First-principles data

Task: estimate the r²SCAN result for KNaGa2Te4 (space group I422) (+2% uniaxial strain along [110]).
Answer: energy relative to the unstrained cell 1.309 meV/atom and uniaxial stress, positive in tension 0.664 GPa

Q: What does LDA give for PtNiCu2Al4 (space group Pmmm) (-2% biaxial strain in the (001) plane)?
A: The density of states within about 0.2 eV of the Fermi level is 0.256 states/eV per atom.

Task: estimate the LDA result for Tl2Cu2Cl3Br3 (space group #8).
Answer: density of states within about 0.2 eV of the Fermi level 0.623 states/eV per atom

Q: What does PBE give for Co-åkermanite (Ca2CoSi2O7) (FM)?
A: The largest spin moment on one atom is 2.385 μB.
Experiment gives Ca2CoSi2O7 (P-421m) an ordered moment of 3.1 μB (for Co, give or take 0.2, at 2 K, by neutron diffraction, on a single crystal).

Task: estimate the PBE result for a 2D slab of B2PN (uniaxial strain of +1.6% parallel to the shortest primitive vector).
Answer: lattice constant a 2.879 Å, lattice constant b 5.035 Å, mean distance to the nearest neighbour 1.571 Å, height between the outermost atoms 0.000 Å, shortest distance from N to its first shell of neighbours 1.457 Å and longest distance from N to its first shell of neighbours 1.576 Å

Task: estimate the LDA result for Ru2TiAl3 (space group #47) (fixed Ru2CoAl3 cell).
Answer: calculated band gap 0.00 eV

Task: estimate the SCAN result for cubic Li3Bi (space group Fm-3m) (remark: doubtful: the result may have an error that comes from the set-up or the analysis).
Answer: bulk modulus 33 GPa

Task: estimate the PET-OMat-S (machine-learned potential) result for ZrTi2PdSi4 (space group Pmmm) (remark: without LO-TO splitting).
Answer: highest zone-center phonon 375 cm-1

Task: estimate the RPBE result for MnCoS (space group #216) (under 6 GPa pressure).
Answer: density of states within about 0.2 eV of the Fermi level 0.608 states/eV per atom, mean Fermi velocity 2.532 10⁵ m/s, spin polarisation near the Fermi level 99.95 % and largest spin moment on one atom 3.236 μB

Q: What does LDA give for a 2D slab of Ga3TeSeS?
A: The formation energy is -0.47 eV/atom.

Q: What does PBE give for Cu2FeGeS4 (space group I-42m) (+1.6% uniaxial strain along [001], other dimensions held) (remark: not the ground state)?
A: The density of states within about 0.2 eV of the Fermi level is 0.242 states/eV per atom, the spin polarisation near the Fermi level is -56.61 %, the largest spin moment on one atom is 3.018 μB, the energy relative to the unstrained cell is 1.463 meV/atom and the uniaxial stress, positive in tension is 1.551 GPa.
When Cu2FeGeS4 (I-42m) is measured, the ordered moment is 3.5 μB (for Fe, give or take 0.3, at 4.2 K, by neutron diffraction, on a powder).

Task: estimate the r²SCAN result for ErAgOS (space group #119) (remark: doubtful).
Answer: density of states within about 0.2 eV of the Fermi level 0.715 states/eV per atom and spin polarisation near the Fermi level -93.09 %

Task: estimate the AM05 result for W2MoSe9 (space group #164).
Answer: calculated band gap 0.00 eV

Q: What does PBEsol give for Ag3CuNi2Sn2 (space group Pm)?
A: The lattice constant a is 4.641 Å, the lattice constant b is 4.457 Å, the lattice constant c is 5.960 Å, the density is 9.994 g/cm³, the mean distance to the nearest neighbour is 2.671 Å and the β of the conventional cell is 90.41 °.

Q: What does r2SCAN0 give for manganese selenide (space group #36)?
A: The magnetic moment is 0.00 μB/atom.

Q: What does PBEsol give for Be2RuPt (space group #123) (under 8 GPa pressure)?
A: The volume is 10.5 Å³/atom.

Task: estimate the PBE result for Co4GeSi3 (space group Pm) (at 16 GPa).
Answer: volume 11.1 Å³/atom

Q: What does PET-OMAD-S (machine-learned potential) give for cubic strontium titanate?
A: The volume is 11.8 Å³/atom.
Experimentally, it has a volume of 11.91 Å³/atom (diffraction).

Q: What does PBEsol give for cubic potassium niobate (uniaxially strained by -1.2% along [111])?
A: The lowest optical phonon at the zone centre (negative if imaginary) is -182.9 cm⁻¹, the mean electronic relative permittivity is 6.461, the long-wavelength refractive index (mean over directions) is 2.542 and the birefringence (extraordinary less ordinary index) is -0.006.
In experiments on unstrained KNbO3 (Amm2), the refractive index is 2.3. In experiments on unstrained KNbO3 (Pm-3m), the electronic permittivity is 4.69. In experiments on unstrained KNbO3 (orthorhombic, Amm2), the size of the birefringence is 0.1789 (single crystal, at 532 nm).

Q: What does MACE-MPA-0 (machine-learned potential) give for V4CN3 (space group #47)?
A: The formation energy is -0.91 eV/atom.

Q: What does LDA give for MoSeTe (space group P-6m2) (remark: doubtful: it includes the strain energy of another functional's geometry)?
A: The formation energy is -0.48 eV/atom.

Q: What does SevenNet-0 (machine-learned potential) give for Sc2InGaN4 (space group #65)?
A: The volume is 11.5 Å³/atom.

Q: What does PBEsol give for ScInSi2O7 (space group #15)?
A: The density is 4.200 g/cm³, the mean distance to the nearest neighbour is 1.720 Å, the lattice constant a is 10.26 Å, the lattice constant b is 8.581 Å, the lattice constant c is 6.556 Å and the β of the conventional cell is 116.1 °.

Q: What does PBEsol give for InAlAs2 (space group #156) (uniaxially strained by +2.4% along [0001])?
A: The lattice constant a is 4.128 Å, the lattice constant c is 27.99 Å, the density is 4.691 g/cm³, the mean distance to the nearest neighbour is 2.530 Å, the shortest distance from Al to its first shell of neighbours is 2.489 Å and the longest distance from Al to its first shell of neighbours is 2.517 Å.

Q: What does PBE give for a 2D slab of Sn3V2O8 (+3.6% equibiaxial in-plane strain)?
A: The mean distance to the nearest neighbour is 1.822 Å, the height between the outermost atoms is 4.876 Å, the shortest distance from O to its first shell of neighbours is 1.713 Å and the longest distance from O to its first shell of neighbours is 1.774 Å.

Task: estimate the r²SCAN result for WMoO6 (space group #38) ([010] axis strained by +3%, remaining dimensions unchanged).
Answer: energy relative to the unstrained cell 5.217 meV/atom and uniaxial stress, positive in tension 4.306 GPa

Task: estimate the mBJ result for GeSiO4 (space group #65).
Answer: calculated band gap 4.42 eV

Q: What does PBEsol give for CuZr (space group Pm-3m) (+0.5% uniaxial strain along [110])?
A: The volume is 16.8 Å³/atom.

Task: estimate the PET-OMat-S (machine-learned potential) result for Cd4Hg4Te7Se (space group P3m1).
Answer: formation energy -0.32 eV/atom

Task: estimate the PBEsol result for a 2D slab of molybdenum disulfide (+2.4% equibiaxial in-plane strain).
Answer: lowest optical phonon at the zone centre (negative if imaginary) 278.8 cm⁻¹

Task: estimate the PET-OMat-S (machine-learned potential) result for Cu4GaNbO8 (space group I-4m2).
Answer: volume 12.1 Å³/atom

Task: estimate the MACE-MPA-0 (machine-learned potential) result for Ga3PNSb (space group #8).
Answer: formation energy -0.15 eV/atom